Relaxed structures from a DFT study of Na on Ga's site in GaSb (F-43m); Na relaxed off the site, like an interstitial beside a vacancy

They can include metastable forms, forms that only their symmetry keeps from distorting, and reference structures, such as a clean host or a free molecule. Many lattices were held, and may come from another functional.

A supercell with the defect (31 Ga, 1 Na and 32 Sb atoms, charge -2), relaxed in r2SCAN:
64
Lattice="0 12.2716 0 -12.2716 0 0 0 0 12.2716" pbc="T T T"
Ga -6.134 0.011 0.013
Ga -12.26 6.138 0.01
Ga -9.308 2.969 0.092
Ga -3.08 9.19 0.197
Sb -10.973 1.305 1.301
Sb -4.572 1.538 1.539
Sb -7.71 4.566 1.521
Sb -1.522 4.588 1.541
Sb -10.735 7.7 1.538
Sb -7.688 10.756 1.547
Sb -4.671 7.607 1.556
Sb -1.446 10.824 1.556
Ga -9.306 0.097 2.967
Ga -12.184 2.969 2.965
Ga -6.141 3.059 3.055
Ga -9.217 6.131 3.058
Ga -3.058 6.126 3.069
Ga -6.15 9.218 3.072
Ga -0.043 9.222 3.078
Ga -3.048 12.228 3.076
Sb -7.708 1.527 4.565
Sb -1.517 1.544 4.585
Sb -10.754 4.565 4.564
Sb -4.603 4.598 4.598
Sb -7.673 7.667 4.599
Sb -1.54 7.671 4.615
Sb -4.604 10.737 4.615
Sb -10.726 10.755 4.584
Ga -12.259 0.011 6.137
Ga -9.218 3.059 6.132
Ga -3.056 3.069 6.124
Ga -6.131 6.139 6.141
Ga -0.02 6.092 6.091
Ga -9.201 9.217 6.123
Ga -6.182 12.258 6.091
Ga -3.049 9.226 6.165
Sb -4.67 1.557 7.605
Sb -10.716 7.605 7.601
Sb -10.734 1.538 7.7
Sb -7.673 4.598 7.668
Sb -1.539 4.615 7.67
Sb -4.592 7.681 7.681
Sb -7.657 10.736 7.669
Sb -1.509 10.761 7.707
Ga -3.082 0.196 9.19
Ga -6.15 3.069 9.219
Ga -0.045 3.076 9.221
Ga -9.202 6.125 9.214
Ga -3.048 6.165 9.226
Ga -12.074 9.19 9.191
Ga -6.108 9.226 9.225
Ga -9.196 12.229 9.224
Sb -4.604 4.615 10.736
Sb -7.658 7.67 10.733
Sb -7.689 1.545 10.757
Sb -1.447 1.555 10.825
Sb -10.729 4.587 10.75
Sb -1.51 7.707 10.762
Sb -10.716 10.823 10.826
Sb -4.564 10.761 10.763
Na -1.338 10.934 10.932
Ga -3.051 3.076 12.227
Ga -9.194 9.222 12.23
Ga -6.182 6.093 12.255

A supercell with the defect (107 Ga, 1 Na and 108 Sb atoms, charge -2), relaxed in r2SCAN:
216
Lattice="0 18.4074 0 -18.4074 0 0 0 0 18.4074" pbc="T T T"
Ga -12.3 -0.001 -0.001
Ga -6.107 0.012 0.011
Ga -9.207 3.066 0.005
Ga -12.291 6.116 0.008
Ga -0.001 6.108 -0.001
Ga -15.341 9.201 0.005
Ga -9.217 9.19 0.003
Ga -3.06 9.205 0.004
Ga -18.395 12.3 0.011
Ga -9.203 15.347 0.004
Ga -15.436 2.971 0.094
Ga -3.073 15.334 0.202
Sb -17.096 1.311 1.312
Sb -10.75 1.532 1.532
Sb -4.563 1.537 1.537
Sb -13.835 4.573 1.518
Sb -7.667 4.6 1.536
Sb -1.524 4.574 1.544
Sb -16.876 7.658 1.532
Sb -10.751 7.656 1.535
Sb -4.599 7.666 1.535
Sb -13.807 10.74 1.536
Sb -7.688 10.719 1.539
Sb -1.526 10.743 1.535
Sb -16.871 13.844 1.537
Sb -10.742 13.809 1.535
Sb -13.833 16.884 1.544
Sb -7.664 16.882 1.535
Sb -4.657 13.751 1.573
Sb -1.443 16.964 1.561
Ga -15.436 0.095 2.97
Ga -18.313 2.971 2.97
Ga -9.207 0.006 3.065
Ga -12.292 3.066 3.065
Ga -6.117 3.056 3.055
Ga -15.341 6.115 3.065
Ga -9.207 6.129 3.067
Ga -3.049 6.123 3.056
Ga -18.402 9.201 3.065
Ga -12.278 9.2 3.067
Ga -6.134 9.197 3.067
Ga -15.352 12.29 3.055
Ga -9.211 12.273 3.067
Ga -3.063 12.259 3.088
Ga -6.149 15.344 3.088
Ga -12.284 15.359 3.056
Ga -0.05 15.355 3.078
Ga -3.053 18.358 3.078
Sb -13.835 1.517 4.574
Sb -7.667 1.536 4.601
Sb -1.524 1.543 4.575
Sb -16.89 4.573 4.574
Sb -10.745 4.596 4.597
Sb -4.594 4.598 4.599
Sb -13.811 7.662 4.597
Sb -7.672 7.665 4.602
Sb -1.533 7.667 4.602
Sb -16.872 10.74 4.601
Sb -10.742 10.735 4.602
Sb -4.605 10.725 4.611
Sb -13.809 13.814 4.599
Sb -7.682 13.802 4.611
Sb -1.532 13.79 4.623
Sb -16.864 16.884 4.575
Sb -10.74 16.874 4.602
Sb -4.618 16.876 4.623
Ga -12.291 0.008 6.115
Ga -0.001 -0.001 6.107
Ga -15.341 3.066 6.115
Ga -9.207 3.067 6.129
Ga -3.049 3.056 6.122
Ga -18.399 6.116 6.115
Ga -12.275 6.133 6.132
Ga -6.131 6.129 6.128
Ga -15.34 9.2 6.129
Ga -9.204 9.203 6.134
Ga -3.064 9.199 6.14
Ga -12.278 12.276 6.128
Ga -6.135 12.272 6.138
Ga -0.004 12.261 6.146
Ga -9.209 15.344 6.14
Ga -3.069 15.339 6.138
Ga -15.351 15.359 6.122
Ga -6.146 18.403 6.146
Sb -16.876 1.532 7.659
Sb -10.751 1.534 7.657
Sb -4.599 1.534 7.667
Sb -13.811 4.596 7.663
Sb -7.672 4.601 7.666
Sb -1.533 4.601 7.668
Sb -16.873 7.656 7.657
Sb -10.74 7.668 7.669
Sb -4.604 7.668 7.669
Sb -13.806 10.735 7.666
Sb -7.67 10.737 7.672
Sb -1.536 10.733 7.681
Sb -16.873 13.809 7.667
Sb -10.739 13.803 7.669
Sb -4.602 13.805 7.675
Sb -13.806 16.874 7.668
Sb -7.675 16.872 7.681
Sb -1.53 16.878 7.666
Ga -15.341 0.006 9.2
Ga -9.217 0.003 9.189
Ga -3.06 0.005 9.204
Ga -18.402 3.066 9.2
Ga -12.278 3.067 9.2
Ga -6.134 3.067 9.196
Ga -15.34 6.129 9.2
Ga -9.204 6.135 9.202
Ga -3.064 6.14 9.198
Ga -18.404 9.19 9.189
Ga -12.273 9.203 9.202
Ga -6.131 9.207 9.206
Ga -15.34 12.273 9.196
Ga -9.2 12.276 9.206
Ga -3.064 12.28 9.212
Ga -18.403 15.347 9.204
Ga -12.267 15.344 9.198
Ga -6.127 15.343 9.212
Sb -13.807 1.536 10.741
Sb -7.688 1.539 10.72
Sb -1.526 1.534 10.744
Sb -16.872 4.6 10.741
Sb -10.742 4.601 10.736
Sb -4.605 4.61 10.726
Sb -13.806 7.665 10.736
Sb -7.67 7.672 10.738
Sb -1.536 7.68 10.733
Sb -16.869 10.719 10.72
Sb -10.736 10.737 10.738
Sb -4.599 10.743 10.744
Sb -13.797 13.802 10.726
Sb -7.664 13.808 10.744
Sb -1.532 13.818 10.747
Sb -16.873 16.882 10.744
Sb -10.727 16.872 10.733
Sb -4.59 16.875 10.747
Ga -6.161 -0.002 12.246
Ga -0.002 12.247 12.246
Ga -18.395 0.012 12.299
Ga -15.352 3.056 12.289
Ga -9.211 3.067 12.272
Ga -3.063 3.088 12.258
Ga -12.278 6.129 12.276
Ga -6.135 6.138 12.271
Ga -0.004 6.147 12.26
Ga -15.34 9.197 12.272
Ga -9.2 9.207 12.275
Ga -3.064 9.212 12.279
Ga -12.269 12.272 12.271
Ga -6.125 12.282 12.281
Ga -15.319 15.344 12.258
Ga -9.195 15.343 12.279
Ga -3.043 15.365 12.305
Ga -12.26 18.403 12.26
Sb -16.871 1.537 13.845
Sb -10.742 1.534 13.809
Sb -4.657 1.572 13.752
Sb -13.809 4.598 13.814
Sb -7.682 4.61 13.803
Sb -1.532 4.622 13.79
Sb -16.873 7.666 13.809
Sb -10.739 7.668 13.804
Sb -4.602 7.674 13.806
Sb -13.797 10.725 13.803
Sb -7.664 10.743 13.809
Sb -1.532 10.746 13.818
Sb -16.835 13.751 13.752
Sb -10.734 13.805 13.806
Sb -4.59 13.817 13.818
Sb -13.785 16.876 13.79
Sb -7.662 16.875 13.818
Sb -1.513 16.894 13.851
Ga -9.203 0.005 15.347
Ga -3.073 0.203 15.333
Ga -6.149 3.088 15.344
Ga -9.209 6.14 15.343
Ga -3.069 6.139 15.338
Ga -18.403 9.205 15.347
Ga -12.267 9.199 15.343
Ga -6.127 9.212 15.343
Ga -15.319 12.259 15.344
Ga -9.195 12.28 15.343
Ga -18.204 15.334 15.333
Ga -12.269 15.339 15.338
Ga -12.284 3.056 15.358
Ga -0.05 3.079 15.354
Ga -15.351 6.123 15.358
Ga -3.043 12.306 15.364
Ga -6.101 15.365 15.364
Ga -15.328 18.358 15.354
Sb -13.833 1.543 16.884
Sb -7.664 1.534 16.882
Sb -16.864 4.574 16.884
Sb -10.74 4.601 16.875
Sb -4.618 4.622 16.876
Sb -13.806 7.667 16.875
Sb -7.675 7.68 16.872
Sb -1.53 7.665 16.879
Sb -16.873 10.743 16.882
Sb -10.727 10.733 16.872
Sb -4.59 10.746 16.876
Sb -13.785 13.79 16.876
Sb -7.662 13.818 16.876
Sb -1.513 13.85 16.895
Sb -10.742 16.878 16.879
Sb -4.558 16.894 16.895
Sb -1.443 1.56 16.965
Sb -16.847 16.964 16.965
Na -1.33 17.077 17.076
Ga -3.053 3.079 18.357
Ga -6.146 6.147 18.403
Ga -6.161 12.247 18.405
Ga -12.26 12.261 18.403
Ga -15.328 15.355 18.357

A supercell with the defect (31 Ga, 1 Na and 32 Sb atoms, charge -2), relaxed in HSE06 with r2SCAN's correction to the forces for the k-mesh:
64
Lattice="0 12.2056 0 -12.2056 0 0 0 0 12.2056" pbc="T T T"
Ga -6.099 0.009 0.008
Ga -12.197 6.107 0.008
Ga -9.255 2.953 0.088
Ga -3.065 9.139 0.194
Sb -10.909 1.296 1.292
Sb -4.548 1.529 1.527
Sb -7.666 4.54 1.514
Sb -1.51 4.565 1.535
Sb -10.676 7.656 1.528
Sb -7.641 10.696 1.537
Sb -4.641 7.564 1.551
Sb -1.454 10.75 1.569
Ga -12.114 2.951 2.949
Ga -9.254 0.092 2.95
Ga -6.107 3.041 3.039
Ga -9.164 6.098 3.041
Ga -3.038 6.092 3.056
Ga -6.113 9.168 3.056
Ga -0.038 9.165 3.067
Ga -3.039 12.167 3.066
Sb -7.663 1.515 4.539
Sb -10.69 4.54 4.539
Sb -1.51 1.537 4.561
Sb -4.578 4.574 4.573
Sb -7.63 7.627 4.574
Sb -1.528 7.626 4.596
Sb -10.669 10.696 4.562
Sb -4.578 10.678 4.595
Ga -12.197 0.009 6.105
Ga -9.163 3.042 6.096
Ga -3.038 3.054 6.091
Ga -6.098 6.106 6.106
Ga -0.012 6.059 6.062
Ga -9.15 9.168 6.091
Ga -3.029 9.176 6.136
Ga -6.144 12.193 6.062
Sb -4.639 1.55 7.567
Sb -7.629 4.574 7.626
Sb -1.528 4.591 7.626
Sb -10.654 7.566 7.564
Sb -4.567 7.638 7.638
Sb -7.612 10.678 7.627
Sb -10.675 1.53 7.652
Sb -1.499 10.704 7.672
Ga -3.06 0.195 9.143
Ga -12.007 9.144 9.143
Ga -6.111 3.057 9.168
Ga -0.035 3.064 9.165
Ga -9.148 6.094 9.167
Ga -3.029 6.133 9.175
Ga -6.071 9.177 9.176
Ga -9.139 12.171 9.166
Sb -7.64 1.539 10.694
Sb -10.669 4.566 10.691
Sb -4.577 4.595 10.679
Sb -7.611 7.629 10.678
Sb -1.5 7.673 10.701
Sb -4.531 10.704 10.703
Sb -1.444 1.567 10.755
Sb -10.637 10.762 10.755
Na -1.292 10.914 10.917
Ga -3.036 3.064 12.167
Ga -6.146 6.06 12.194
Ga -9.141 9.17 12.168

A supercell with the defect (31 Ga, 1 Na and 32 Sb atoms, charge -2), relaxed in PBEsol with r2SCAN's correction to the forces for the k-mesh:
64
Lattice="0 12.2541 0 -12.2541 0 0 0 0 12.2541" pbc="T T T"
Ga -6.122 0.015 0.015
Ga -12.239 6.132 0.015
Ga -9.315 2.939 0.101
Ga -3.068 9.186 0.216
Sb -11.015 1.239 1.238
Sb -4.558 1.539 1.539
Sb -7.709 4.545 1.52
Sb -1.509 4.581 1.55
Sb -10.715 7.696 1.539
Sb -7.673 10.745 1.55
Sb -1.409 10.845 1.541
Sb -4.668 7.586 1.552
Ga -9.315 0.101 2.939
Ga -12.153 2.939 2.939
Ga -6.13 3.054 3.055
Ga -9.2 6.124 3.055
Ga -3.05 6.119 3.068
Ga -6.135 9.204 3.068
Ga -0.037 9.218 3.075
Ga -3.036 12.218 3.075
Sb -7.709 1.52 4.544
Sb -10.734 4.545 4.544
Sb -1.509 1.55 4.581
Sb -4.595 4.595 4.594
Sb -7.659 7.659 4.594
Sb -1.534 7.667 4.608
Sb -10.704 10.745 4.581
Sb -4.587 10.72 4.608
Ga -12.239 0.015 6.132
Ga -9.2 3.054 6.124
Ga -3.05 3.067 6.12
Ga -6.12 6.134 6.134
Ga -0.021 6.072 6.072
Ga -9.187 9.204 6.12
Ga -6.182 12.234 6.072
Ga -3.035 9.219 6.167
Sb -4.668 1.553 7.586
Sb -10.701 7.586 7.586
Sb -10.715 1.539 7.695
Sb -7.659 4.595 7.659
Sb -1.534 4.608 7.667
Sb -4.582 7.672 7.672
Sb -7.646 10.72 7.667
Sb -1.5 10.754 7.708
Ga -3.068 0.216 9.186
Ga -6.135 3.067 9.205
Ga -0.037 3.075 9.219
Ga -9.187 6.119 9.205
Ga -3.035 6.167 9.22
Ga -12.038 9.186 9.186
Ga -6.088 9.219 9.22
Ga -9.179 12.218 9.219
Sb -7.673 1.55 10.745
Sb -10.704 4.581 10.745
Sb -4.587 4.608 10.719
Sb -7.646 7.667 10.719
Sb -1.409 1.542 10.844
Sb -1.5 7.709 10.754
Sb -10.712 10.845 10.844
Sb -4.546 10.754 10.754
Na -1.358 10.897 10.897
Ga -3.036 3.075 12.218
Ga -6.182 6.072 12.234
Ga -9.179 9.218 12.218
